Simulation summary

hexagonal close-packed niobium
functional: DFT-r2SCAN
average volume per atom: 18.5 Å^3/atom
lab value: Nb (Im-3m): volume 18.07 Å³/atom (diffraction)

normal spinel nickel aluminate, uniaxial strain ε = +0.75% along [110]
functional: rigid-ion Morse (force field)
E(ε) − E(0): 0.371 meV/atom
longitudinal stress in uniaxial tension (+) or compression (−): 1.684 GPa

rhombohedral Ga₃AlAsP₃ in R3m
functional: DFT-PBEsol
lattice parameter a: 7.781 Å
c: 9.526 Å
D_calc: 4.030 g/cm^3
nearest-neighbor distance averaged over all atoms: 2.375 Å

cubic aluminum arsenide, uniaxial strain ε = +1.2% along [001]
functional: DFT-PBE
D_calc: 3.578 g/cm^3
nearest-neighbor distance averaged over all atoms: 2.486 Å
shortest bond length from As to its first coordination sphere: 2.486 Å
d_max from As to its first coordination shell: 2.486 Å
strain averaged over the two transverse directions: -0.377 %
lab value: unstrained AlAs (zincblende, F-43m): density 3.76 g/cm³

tetragonal GaFe₂Mn in I4/mmm, under biaxial strain of +0.75% in the (001) plane
functional: DFT-PBEsol
DOS within ~0.4 eV of E_F: 0.854 states/eV per atom
largest atomic spin magnetic moment: 2.290 Bohr magnetons
E(ε) − E(0): 1.277 meV/atom
average in-plane stress (tensile positive): 2.534 GPa

CoWP in Pnma, +4.5% shear strain between [100] and [010]
functional: revPBE
remark: doubtful: the average over energy may be far from the value at the Fermi level itself, and can even change the other way
DOS within ~0.4 eV of E_F: 0.646 states/eV per atom

orthorhombic WNbO₄ in Pmn2₁, under biaxial strain of +1.2% in the (001) plane
functional: DFT-PBE
d_max from O to its first coordination shell: 2.094 Å
ε_zz (z normal to the (001) plane): -1.437 %

trigonal SnW₃SSe₇ in P3m1, under biaxial strain of -0.8% in the (0001) plane
functional: DFT-PBE
DOS within ~0.4 eV of E_F: 0.167 states/eV per atom